WCu<sub>4</sub> (space group #166) was studied in PBEsol, where its single-crystal elastic constant C33 equals 307.8 GPa, its single-crystal elastic constant C44 equals 63.72 GPa, its ν<sub>H</sub> equals 0.429, its longitudinal wave velocity of the polycrystalline aggregate equals 4.397 km/s, its transverse sound velocity v<sub>t</sub> of the polycrystalline aggregate equals 1.550 km/s and its Debye temperature derived from elastic moduli equals 225.7 K.

HfVMo2N2 (space group Amm2) (on the lattice of TiVMo2N2) was studied in r2SCAN+SOC, where its N(E) within ~0.2 eV of E<sub>F</sub> equals 0.543 states/eV per atom.

Ti<sub>2</sub>CoPt<sub>2</sub>CuAl<sub>2</sub> (space group #115) was studied in PBEsol (remark: not the ground state), where its V/N equals 13.9 A^3/atom.

Within r²SCAN, NbMo<sub>6</sub> (space group #69) is found to have a V/N of 15.9 A^3/atom.

Within r²SCAN, Na2AgAuTe2 (space group Ama2) is found to have a ρ<sub>calc</sub> of 6.307 g cm⁻³, a nearest-neighbor distance averaged over all atoms of 2.928 Å, a cell length a of 8.329 Å, a lattice parameter b of 16.30 Å and a unit-cell edge length c of 9.404 Å.

Fe5Pt6Ni (space group Cmmm) was studied in PBEsol, where its ΔH<sub>f</sub> equals -0.21 eV atom⁻¹.

bct elemental tin (space group #139) was studied in PET-OMat-S (machine-learned potential), where its V/N equals 27.8 A^3/atom. When it is measured, the volume is 29.51 Å³/atom (diffraction).

HfAu5 (space group Cmmm) was studied in r2SCAN+rVV10, where its N(E) within ~0.2 eV of E<sub>F</sub> equals 0.409 states/eV per atom.

Within SevenNet-l3i5 (machine-learned potential), Fe<sub>3</sub>TlCd<sub>2</sub> (space group #123) is found to have a single-crystal elastic constant C44 of 52.92 GPa, a ν<sub>H</sub> of 0.383, a longitudinal wave velocity of the polycrystalline aggregate of 4.178 km/s, a transverse sound velocity v<sub>t</sub> of the polycrystalline aggregate of 1.817 km/s and a Debye temperature derived from elastic moduli of 240.2 K.

Within MACE-MPA-0 (machine-learned potential), trisodium phosphide (space group #221) is found to have a compression modulus of 14 GPa. Measurements on Na3P (hexagonal Na3As-type, P63/mmc) find a bulk modulus of 26.5 GPa (powder, 300 K, XRD pressure-volume data).

Within PBEsol+DMFT, CrHfCN (space group #43) is found to have a maximum long-time d-shell magnetic moment in the paramagnetic phase of 2.559 μ_B and a max. d-shell μ<sub>inst</sub> of 2.923 μ_B.

Within LDA, β-InSe (space group P63/mmc) (+1.2% shear strain between [1-100] and [11-20]) is found to have a calculated band-gap energy of 0.27 eV. As measured, InSe (P63/mmc) has a band gap of 1.34 eV (as the energy of the lowest free exciton, at 17 K, by optical absorption, on a single crystal).

Within PBEsol, Cr<sub>3</sub>Fe (space group #194) is found to have a N(E) within ~0.2 eV of E<sub>F</sub> of 1.910 states/eV per atom.

Within SCAN+rVV10, NaScRuH6 (space group F-43m) is found to have a V/N of 8.3 A^3/atom.

CdCr<sub>2</sub>GeO<sub>6</sub> (space group #146) was studied in PBEsol (remark: doubtful), where its reciprocal of the direction-averaged inverse hole effective mass equals 2.999 m_e.

V<sub>2</sub>Sn<sub>3</sub>S<sub>2</sub>Se<sub>8</sub> (space group #156) was studied in rev-vdW-DF2, where its ΔH<sub>f</sub> equals -0.45 eV atom⁻¹.

Zr3IrCoNiAl3 (space group P-6) was studied in PBEsol, where its N(E) within ~0.2 eV of E<sub>F</sub> equals 0.524 states/eV per atom.

Within HSE06, BaCaZnSe<sub>3</sub> (space group #8) (remark: doubtful: it includes the strain energy of another functional's geometry) is found to have an energy relative to the Cmcm ordering of 81.95 meV atom⁻¹.

Within HSE06, Ni<sub>2</sub>Cu<sub>3</sub> (space group #71) (-1% biaxial strain in the (100) plane) (remark: doubtful) is found to have a spin polarisation near the Fermi level of -21.53 %, a ΔE vs. the undeformed cell of 1.417 meV atom⁻¹ and an avg. in-plane stress (+ = tension) of -2.213 GPa.

Within PBEsol, La<sub>4</sub>Co<sub>4</sub>AlGa (space group #5) (on the lattice of La4Ru4AlGa) is found to have a nearest-neighbor distance averaged over all atoms of 2.654 Å and a mean first-shell distance at the Co site of 2.813 Å.

Rh<sub>3</sub>Te<sub>2</sub> (space group #155) was studied in PET-OMat-S (machine-learned potential), where its compression modulus equals 105 GPa.

Within r²SCAN, Ni<sub>3</sub>PdPt<sub>4</sub>Pb<sub>4</sub> (space group #107) (+3% biaxial strain in the (100) plane, other dimensions held) is found to have a N(E) within ~0.4 eV of E<sub>F</sub> of 0.864 states/eV per atom, a ΔE vs. the undeformed cell of 21.98 meV atom⁻¹ and an avg. in-plane stress (+ = tension) of 5.905 GPa.

Within PBEsol, P3Cl14Br (space group I4/m) (-1% uniaxial strain along [110]) (remark: doubtful) is found to have a reciprocal of the direction-averaged inverse hole effective mass of 2.645 m_e.

Within r²SCAN, Ta<sub>4</sub>Pd (space group #87) is found to have a V/N of 17.4 A^3/atom.

PtSeO<sub>4</sub> (space group #63) was studied in GW (G0W0 from r2SCAN), where its calculated smallest direct gap equals 1.290 eV.

Within HSE06, ZrCo<sub>2</sub>Ga (space group #225) (on the lattice of ZrPd2Ga) is found to have a calculated band-gap energy of 0.00 eV.

Within BLYP, AgCd2GaO4 (space group Ama2) (remark: doubtful: it includes the strain energy of another functional's geometry) is found to have an energy relative to the I-42m ordering of 39.07 meV atom⁻¹.

Within PBEsol, akimotoite (magnesium metasilicate) (-1.5% biaxial strain in the (11-20) plane) is found to have a median optical transition energy of 13.05 eV, a ΔE vs. the undeformed cell of 5.609 meV atom⁻¹ and an avg. in-plane stress (+ = tension) of -6.537 GPa.

Ti3MnPd4 (space group P4/mmm) was studied in PBEsol, where its N(E) within ~0.2 eV of E<sub>F</sub> equals 0.628 states/eV per atom.

Within r²SCAN, Ge<sub>2</sub>SeTe (space group #123) is found to have a lowest zone-center optical phonon frequency (negative if imaginary) of -128.5 cm⁻¹.

Sn<sub>3</sub>Bi<sub>2</sub>Se<sub>3</sub>Te<sub>3</sub> (space group #12) (+3% biaxial strain in the (010) plane) was studied in LAK, where its calculated band-gap energy equals 0.00 eV.

C<sub>3</sub>H<sub>6</sub>CrN<sub>2</sub>O<sub>6</sub> (space group #11) (-1.5% biaxial strain in the (001) plane) was studied in HSE06, where its calculated smallest direct gap equals 2.860 eV and its reciprocal of the direction-averaged inverse hole effective mass equals 4.708 m_e.